Computed values

GFN1-xTB (tight binding) gives rock salt indium nitride (+0.75% uniaxial strain along [001]) a lowest zone-centre optic mode frequency (negative when imaginary) of 238.3 cm-1. GFN1-xTB (tight binding) gives NbWS$_{2}$Se$_{2}$ (P3m1, no. 156) (-0.8% biaxial strain in the (0001) plane) a volume per atom of 17.1 Å3/atom. DFT (PBEsol) gives ZrSiC$_{2}$ (P6$_{3}$mc, no. 186) (-2% biaxial strain in the (10-10) plane) (remark: doubtful: the k-points may have missed a band edge, or a crossing of bands) a calculated minimum vertical band gap of 0.769 eV. DFT (PBE) gives VSi (Cmmm, no. 65) a N(E) within ~0.4 eV of E$_{F}$ of 0.737 states/eV per atom. r²SCAN+rVV10 gives LiInO2 (I41/amd) (+3% biaxial strain in the (001) plane) a volume per atom of 11.0 Å3/atom. SevenNet-l3i5 (machine-learned potential) predicts that PbGe3 (P3m1) has a volume per atom of 28.5 Å3/atom. DFT (PBE) gives GeHf2O6 (C222) (+2% biaxial strain in the (100) plane) a volume per atom of 22.9 Å3/atom. DFT (PBE) gives 4H-zinc sulfide an a-axis lattice constant of 3.852 angstrom, a cell parameter along the c axis of 12.61 angstrom, a volumetric mass density of 3.994 g cm⁻³, a ⟨d$_{NN}$⟩ of 2.360 angstrom, a distance from sulfur to the closest atom in its first coordination shell of 2.360 angstrom and a maximum distance from S to its first-shell neighbors of 2.365 angstrom. When it is measured, a = 3.82, c = 12.48 Å (4H). When ZnS (phase not stated) is measured, the density is 4.09 g/cm³ (298 K, CVD). MACE-MPA-0 (machine-learned potential) gives VSnS$_{4}$ (Cmmm, no. 65) (remark: without LO-TO splitting) a highest optical phonon frequency at Γ of 338 cm-1. r2SCAN meta-GGA gives Si$_{3}$Ge$_{2}$Sn (Imm2, no. 44) a maximum distance from Sn to its first-shell neighbors of 2.591 angstrom. PET-OMat-S (machine-learned potential) predicts that IrCu (P-6m2) has a lowest zone-centre optic mode frequency (negative when imaginary) of 94.45 cm-1. DFT (PBEsol) predicts that Y2Si2O5Se2 (I4/mmm) (at 4 GPa) has an a-axis lattice constant of 3.515 angstrom, a cell parameter along the c axis of 23.85 angstrom, a volumetric mass density of 5.320 g cm⁻³, a ⟨d$_{NN}$⟩ of 2.027 angstrom and an average distance from the Si site to its 5 nearest neighbors of 1.770 angstrom. DFT (PBE) predicts that ordered Cd$_{0.2}$Hg$_{0.2}$Mg$_{0.6}$Se (Imm2, no. 44) has a volume per atom of 28.2 Å3/atom. MACE-MPA-0+D3(BJ) (machine-learned potential) predicts that ordered KCl$_{0.5}$Br$_{0.5}$ (R-3m, no. 166) (-2% biaxial strain in the (0001) plane) has an E$_{strained}$ − E$_{unstrained}$ of 2.082 meV atom⁻¹ and a direction-averaged in-plane stress σ$_{ip}$ (positive for tension) of -0.515 GPa. r2SCAN meta-GGA predicts that NaVPO$_{5}$ (C2/c, no. 15) (spins ferromagnetic) has a volume per atom of 10.8 Å3/atom. In experiments on NaVPO5 (P21/c), the volume is 11.10 Å³/atom (293 K, diffraction). LAK predicts that CoAl$_{4}$ (R-3m, no. 166) has a N(E) within ~0.2 eV of E$_{F}$ of 0.365 states/eV per atom, an electron spin polarization in an energy window around E$_{F}$ of -19.97 % and a max. atomic spin moment m$_{s}$ of 1.366 μB. DFT-LDA gives RuCoAl$_{2}$ (P4/mmm, no. 123) an electronic density of states at the Fermi level N(E$_{F}$) of 0.573 states/eV per atom and an average band velocity magnitude at E$_{F}$ of 3.812 10⁵ m/s. MACE-MPA-0 (machine-learned potential) predicts that CoNi$_{2}$Cu (R3m, no. 160) has an E$_{f}$ of 0.03 eV/atom. DFT (PBE) predicts that DyNi4As2 (P42/mnm, #136) has an E$_{f}$ of -0.63 eV/atom. r2SCAN meta-GGA gives InAgO (C2/c, no. 15) (remark: doubtful: it includes the strain energy of another functional's geometry) an E$_{f}$ of -0.41 eV/atom. DFT (PBEsol) predicts that cubic perovskite PbSnO3 (Pm-3m) has a shear modulus (VRH average) of 86.32 GPa, a polycrystalline Young's modulus (Hill) of 220.1 GPa, a c$_{11}$ of 293.4 GPa, a c$_{12}$ of 97.47 GPa and a c$_{44}$ of 79.32 GPa. Stillinger-Weber (force field) gives ordered Cd$_{0.75}$Zn$_{0.25}$S (Pm, no. 6) (-1% biaxial strain in the (001) plane) an E$_{strained}$ − E$_{unstrained}$ of 2.043 meV atom⁻¹ and a direction-averaged in-plane stress σ$_{ip}$ (positive for tension) of -1.400 GPa. PBE+U gives EuAuIn4Ga (Pnma) a max. atomic spin moment m$_{s}$ of 6.750 μB. SevenNet-0 (machine-learned potential) gives Co$_{3}$Fe (P-6m2, no. 187) an E$_{f}$ of 0.11 eV/atom.